PaCl4 (I41/amd): calculated and measured properties

Density
- calculated, PBEsol: 4.814 g/cm³
- calculated, r²SCAN+rVV10: 4.71 g/cm³
- calculated, r2SCAN: 4.58 g/cm³
- experiment: 4.72 g/cm³ (tetragonal)

Volume
- calculated, PBEsol: 25.72 Å³/atom
- calculated, PET-OMat-S (machine-learned potential): 27.48 Å³/atom
- calculated, r2SCAN: 27.04 Å³/atom
- calculated, SevenNet-0 (machine-learned potential): 27.62 Å³/atom
- calculated, MACE-MPA-0 (machine-learned potential): 27.66 Å³/atom
- calculated, r²SCAN+rVV10: 26.29 Å³/atom
- experiment: 26.25 Å³/atom (diffraction)

Lattice constant c
- calculated, PBEsol: 7.477 Å
- experiment: 7.479 Å
- experiment: 7.482 Å (ThCl4 type, body-centred tetragonal, X-ray diffraction)

Formation energy
- calculated, r²SCAN+rVV10: -2.295 eV/atom
- calculated, r2SCAN: -2.242 eV/atom
- experiment: -1043.1 kJ/mol, or -2.1622 eV/atom (formation enthalpy, 298 K)

Lattice constant a
- calculated, PBEsol: 8.29 Å
- experiment: 8.377 Å (ThCl4 type, body-centred tetragonal, X-ray diffraction)